crystal	symmetry	system	method	remark	result	measured
InAl2As2Sb	Imm2, no. 44	-	PET-OMat-S+D3(BJ) (machine-learned potential)	-	compression modulus 60 GPa	-
GeSiN2O	P21	(001) surface, 9.6 Å film	HSE06	-	ionization potential 7.40 eV	-
FePdSn2Pb2	C2, no. 5	-	PBEsol	-	volume per atom 20.9 A^3/atom	-
In4NPAs2	R3m, no. 160	neutral P vacancy (VP), 32-atom supercell	r2SCAN	-	average DOS within approximately ±0.4 eV of the Fermi level 0.124 states/eV per atom	-
Hf3SSe5	P3m1, no. 156	neutral interstitial H atom (H_i), 36-atom supercell	r²SCAN+D3(BJ)	doubtful: the moment doesn't fit the electron count, so bands are partly filled on this k-mesh	total spin moment ms of the cell 0.771 Bohr magnetons; maximum site-projected spin moment 0.070 Bohr magnetons	-
Cu	Fm-3m	(001) surface, 19.6 Å film	r²SCAN+rVV10	-	electron work function 4.63 eV	work function 4.6 eV (single crystal, (001) face)
NbV	Cmmm, no. 65	(100)-oriented surface, 4.8 Å thin film	MACE-MPA-0 (machine-learned potential)	-	surface energy per unit area 2.22 J m-2	-
YNi2Ge2	I4/mmm, no. 139	-	r2SCAN	-	average DOS within approximately ±0.4 eV of the Fermi level 0.622 states/eV per atom	-
BeHgZnTe3	Cm, no. 8	-	HSE06@PBE	-	calculated electronic band gap 1.69 eV	-
β-LiGaO2	-	-	PBEsol	-	volume per atom 10.8 A^3/atom	volume 10.75 Å³/atom (diffraction)
Hg2ZnTe3	-	(010) film, about 13 Å thick ({110} on the underlying cubic axes)	LDA	-	a 4.437 Å; b-axis lattice constant 6.300 Å; mean nearest-neighbour distance 2.648 Å; thickness d from the bottommost to the topmost atom 11.31 Å	-
NiSbSe4	P2/m, no. 10	neutral Sb interstitial (Sb_i), 24-atom cell, chemical potentials of the pure elements	PBEsol	-	E_f 1.13 eV	-
ordered GaP0.25As0.75	P3m1, no. 156	-	PBE	-	a 4.010 Å; lattice constant c 13.20 Å	-
orthorhombic LaScO3	Pnma, no. 62	-	PBE	-	calculated electronic band gap 3.97 eV	band gap 6.0 eV (onset of optical conductivity)
Li3AlGa2S6	C2, no. 5	two-dimensional crystal, thickness of 3 layers	PET-OMat-S+D3(BJ) (machine-learned potential)	-	cleavage energy 0.37 J m-2	-
V2AlO4	I4_1/amd, no. 141	vanadium-site Nb (Nb_V), 1-in-8 replacement	PBE	-	a 5.878 Å; lattice constant c 8.336 Å; mean dopant-site bond length (CN = 6) 2.145 Å; atomic volume change ΔΩ/Ω0 1.421 %	-
AlNbO4	Cmmm	-	r2SCAN	-	a 6.378 Å; b-axis lattice constant 6.491 Å; lattice constant c 2.986 Å; density 4.940 g/cm³; mean nearest-neighbour distance 1.938 Å; average distance from Nb to its 6 nearest neighbors 1.980 Å	-
PVO4	I-4, no. 82	-	PBE	-	compression modulus 18 GPa	-
LiNbO3	C2/c, no. 15	(001)-oriented surface, 19.6 Å thin film	HSEsol	-	EA 3.12 eV	LiNbO3 (R3c): electron affinity 1.5 eV
Ga2AlAs3	P3m1, no. 156	+3% biaxial strain in the (0001) plane ({111} of the parent cubic lattice)	HSE06	-	calculated largest gap near EF 0.990 eV; calculated HOMO-LUMO gap 0.990 eV	-
ordered NiGe0.5Si0.5	P2_1/m, no. 11	-	PBEsol	-	formation energy from the elements -0.48 eV/atom	-
GdAlO3	R-3c, no. 167	-	PBE	-	total magnetic moment per atom 1.40 μB/atom	-
ordered W0.25Mo0.75Te2	P-6m2, no. 187	-	rev-vdW-DF2	-	a 3.535 Å; lattice constant c 28.15 Å	-
Zr4C3N	R-3m	neutral C vacancy (site 2 of 2), 32-atom cell	PBE	-	average DOS within approximately ±0.4 eV of the Fermi level 0.239 states/eV per atom	-
ZrBr4	P2/c, no. 13	-	SCAN	doubtful	electron band mass 2.82 m_e	-
ordered GeS0.5Te0.5	Cm, no. 8	neutral Te interstitial (Te_i), 36-atom cell, chemical potentials of the pure elements	revTPSS	doubtful: it includes the strain energy of another functional's geometry	E_f 1.45 eV	-
ordered W0.5Mo0.5Se2	-	neutral Mo vacancy (VMo) in a sheet, 36-atom supercell	PBE	-	total spin moment ms of the cell 0.000 Bohr magnetons; maximum site-projected spin moment 0.000 Bohr magnetons	-
In2S3	-	two-dimensional crystal	PBE	-	ionization potential 6.87 eV	-
Ti2PtNiSi4	Pm, no. 6	-	r2SCAN	doubtful: it includes the strain energy of another functional's geometry	formation energy from the elements -0.50 eV/atom	-
CoSi	-	(001) film, about 9 Å thick, with Ni for the outermost Co	PBE	-	mean nearest-neighbour distance 2.311 Å; thickness d from the bottommost to the topmost atom 7.398 Å; substituent–host nearest-neighbor distance in the film 2.283 Å	-
H2Cd2O2BrCl	P3m1, no. 156	(11-20)-oriented surface, 7.4 Å thin film	PBEsol	-	surface energy per unit area 0.34 J m-2	-
CuO	P4_2/mmc, no. 131	(101)-oriented surface, 7.6 Å thin film	PBEsol	-	electron work function 5.46 eV	CuO (tenorite, C2/c): work function 5.3 eV